Computed values

- GaAuLa [P63/mmc]: DFT-r2SCAN formation energy -0.85 eV per atom
- Zr2VCN2 [I4mm]: DFT-PBE (remark: doubtful: it includes the strain energy of another functional's geometry) formation energy -1.30 eV per atom
- PbMg3Se4 [Pm-3m]: DFT-PBEsol formation energy -0.97 eV per atom
- AuGaPAs [P3m1]: PW91 formation energy 0.00 eV per atom
- SnPb2S3 [I4/mmm]: LAK (remark: doubtful: it includes the strain energy of another functional's geometry) formation energy -0.61 eV per atom
- Ga2BP3 [P3m1]: PET-OMAD-S (machine-learned potential) formation energy -0.20 eV per atom
- HfTiCP [P3m1]: revTPSS formation energy -0.94 eV per atom
- TaNbSi [P3m1]: DFT-PBEsol formation energy -0.05 eV per atom
- rock salt ScS [Fm-3m]: PET-OMAD-S (machine-learned potential) formation energy -2.03 eV per atom; vs measured: formation enthalpy -413 kJ/mol, or -2.14 eV/atom (NaCl type, 298 K)
- SnSi3 [P3m1]: DFT-PBEsol formation energy 0.18 eV per atom
- BiMgK [P4/nmm]: MS2 formation energy -0.47 eV per atom
- RhLaSi3 [I4mm]: DFT-PBEsol formation energy -0.91 eV per atom
- VTa2N3 [P-6m2]: PET-OMat-S (machine-learned potential) formation energy -1.16 eV per atom
- TiTaRhAl [P4mm]: DFT-PBEsol formation energy -0.45 eV per atom
- In3Pt2 [P-3m1]: DFT-r2SCAN formation energy -0.60 eV per atom
- MoTaN2 [Pmm2]: PBE+rVV10L formation energy -0.85 eV per atom
- Al2CuRu [P4/mmm]: DFT-PBEsol formation energy -0.51 eV per atom
- GeSi5 [I-4m2]: DFT (LDA) formation energy 0.01 eV per atom
- VSb2 [I4/mcm]: MACE-MPA-0 (machine-learned potential) formation energy -0.09 eV per atom
- HfZrCN [P3m1]: DFT-PBE formation energy -1.22 eV per atom
- MgZnF4 [I41md]: PBE+D3(BJ) (remark: doubtful: it includes the strain energy of another functional's geometry) formation energy -2.86 eV per atom
- Al4WTa [P4/mmm]: PET-MAD-S 1.6 (machine-learned potential) formation energy -0.10 eV per atom
- CoVSi [F-43m]: DFT-PBEsol formation energy -0.61 eV per atom
- B2 YZn [Pm-3m]: DFT (LDA) formation energy -0.36 eV per atom; vs measured: formation enthalpy -89.79 kJ/mol (powder, 298 K, zinc vapour pressure by dew point)